Computed values

| crystal | space group | system | functional | remark | result | expt. |
|---|---|---|---|---|---|---|
| monoclinic Co2Pt2Ni7(100) surface | No. 12 | film 11.4 angstroms in thickness | HSE06 | - | net moment 1.03 μB per atom | - |
| orthorhombic Mg2Cd3Te5(100) surface | No. 44 | film 9.2 angstroms in thickness | LDA | - | calculated band gap 1.72 eV | Cd0.6Mg0.4Te (alloy, F-43m): band gap = 2.35 eV (film, 5 K) |
| monoclinic ZrTiV2Mo4N8 | No. 12 | - | PBEsol+DMFT | - | largest lasting moment of a d shell in the paramagnet 0.279 μB; largest instantaneous moment of a d shell 1.739 μB; mass enhancement of the quasiparticles 1.248 | - |
| 6R-TaSe2 | R3m | Sb substituting for Se (site 2 of 4), 1 in 16 | rVV10 | - | substitution energy 2.02 eV | - |
| tetragonal Sc2HfZrRh12 | No. 139 | - | SG4 | doubtful: it includes the strain energy of another functional's geometry | energy of formation -0.63 eV per atom | - |
| tetragonal BeGaAlTe4 | No. 82 | neutral antisite aluminum on the gallium sublattice (Al(Ga)), relative to the pure elements, supercell of 35 atoms | r2SCAN+D4 | doubtful: it includes the strain energy of another functional's geometry | defect formation energy -0.35 eV | - |
| Ba3AlN3 | P63/m | neutral Ba vacancy, 42-atom cell | DD-r2SCANH | - | largest spin moment on one atom 0.655 μB | - |
| monoclinic GaAl3B2P6 | No. 5 | neutral copper in an interstitial position (Cu(i)), supercell size: 36 atoms | TASK | - | calculated widest gap near the Fermi level 1.083 eV; calculated gap between filled and empty levels 0.000 eV | - |
| trigonal Zr3PtPd2Zn3 | No. 157 | indium dopant on a palladium site (In(Pd)), 1 of 6 replaced | LDA | - | density of states within about 0.4 eV of the Fermi level 0.692 states/eV per atom | - |
| rhombohedral BaHf4S8 | No. 166 | - | optPBE-vdW | - | density of states within about 0.4 eV of the Fermi level 0.349 states/eV per atom | - |
| tetragonal Ti2Rh | No. 139 | lutetium dopant on a rhodium site (Lu(Rh)), 1 of 9 replaced | PBEsol | - | density of states within about 0.4 eV of the Fermi level 0.899 states/eV per atom | - |
| orthorhombic InGa2N2As | No. 44 | - | vdW-DF-cx | - | density of states within about 0.2 eV of the Fermi level 0.160 states/eV per atom | - |
| MgHg3ZnTe5 | R3m | (11-20) surface, 6.8 Å film | HSE06 | - | calculated smallest direct gap 1.818 eV | - |
| Ni2As | Fm-3m | - | HSE06 | - | density of states within about 0.2 eV of the Fermi level 0.595 states/eV per atom; mean Fermi velocity 6.462 10⁵ m/s | - |
| tetragonal CuAlSe2(101) surface | No. 84 | film 12.5 angstroms in thickness | PBEsol | - | calculated smallest direct gap 1.933 eV | bulk CuAlSe2 (I-42d): band gap = 2.67 eV (295 K) |
| orthorhombic CaMn2NAs | No. 63 | neutral calcium vacancy defect (Vac(Ca)), relative to the pure elements, supercell of 30 atoms | LDA | doubtful: it includes the strain energy of another functional's geometry | defect formation energy 4.46 eV | - |
| rhombohedral Ba2ZnAl | No. 160 | - | PBEsol | - | density of states within about 0.2 eV of the Fermi level 1.146 states/eV per atom; mean Fermi velocity 2.338 10⁵ m/s; shear modulus (Hill average) 4.70 GPa; Young's modulus (Hill average) 12.58 GPa; elastic constant C11 24.52 GPa; elastic constant C12 8.71 GPa | - |
| monoclinic InAlS2(110) surface | No. 12 | film 5.1 angstroms in thickness | SevenNet-0 (machine-learned potential) | - | surface energy 0.13 J/m² | - |
| La2NiGeO6 | C2/m | Si substituting for Ge, 1 in 4 | HSE06 | not the ground state; doubtful: it includes the strain energy of another functional's geometry | substitution energy -3.09 eV | - |
| monoclinic Ti5V3C2N2(010) surface | No. 8 | film 6.8 angstroms in thickness | LDA | - | density of states within about 0.2 eV of the Fermi level 0.958 states/eV per atom; spin polarisation near the Fermi level 6.29 % | - |
| trigonal TiSnPtSe6 | No. 149 | isolated sheet, 1-layer slab | vdW-DF3-opt2 | - | electron affinity 5.56 eV | - |
| tetragonal Cr2Rh3Zn(101) surface | No. 123 | film 5.7 angstroms in thickness | HSE06 | doubtful: it includes the strain energy of another functional's geometry | surface energy 2.01 J/m² | - |
| tetragonal La2Au3AgSi4 | No. 115 | neutral oxygen in an interstitial position (O(i)), supercell size: 30 atoms | r2SCAN-L | - | density of states within about 0.4 eV of the Fermi level 0.331 states/eV per atom | - |
| trigonal HfPd2P2(11-20) surface | No. 164 | film 7.8 angstroms in thickness | optB88-vdW | doubtful: it includes the strain energy of another functional's geometry | surface energy 1.26 J/m² | - |